Calculated properties

* B1 TiC: DFT (PBEsol) volume 9.9 Å³ per atom; vs observed: volume 10.13 Å³/atom (diffraction)
* HfVN2 in P-6m2: PET-OMat-S (machine-learned potential) volume 12.2 Å³ per atom
* LaAsO4 in I4_1/amd, at 12 GPa: PET-OMat-S+D3(BJ) (machine-learned potential) volume 13.8 Å³ per atom
* Pt4Zn3Ga3 in P2/m, +0.8% biaxial strain in the (001) plane: PET-OMAD-S (machine-learned potential) volume 16.1 Å³ per atom
* cubic LaFeO3 in Pm-3m: DFT (PBE) volume 11.6 Å³ per atom; vs observed: LaFeO3 (Pnma): volume 12.11 Å³/atom (diffraction)
* ordered Sr0.5Ca0.5CoO2 in I4/mmm, -0.75% biaxial strain in the (110) plane: MACE-MPA-0 (machine-learned potential) volume 13.0 Å³ per atom
* beta-Ag2HgI4: DFT (r2SCAN) volume 38.1 Å³ per atom; vs observed: volume 36.01 Å³/atom (diffraction)
* ordered VSnS3.5Se0.5 in P3m1, -2% uniaxial strain along [11-20]: PET-OMat-S+D3(BJ) (machine-learned potential) volume 19.9 Å³ per atom
* As3Sb in Pm, +1.6% uniaxial strain along [001]: DFT (PBEsol) volume 23.6 Å³ per atom
* GeSiN2O in P2_1, -1.5% biaxial strain in the (010) plane: DFT (PBEsol) volume 12.5 Å³ per atom
* WTaS4 in P-3m1: rVV10 volume 19.3 Å³ per atom
* Sr2TiSnO6 in P4/mmm, at 8 GPa: rigid-ion Morse (force field) volume 12.2 Å³ per atom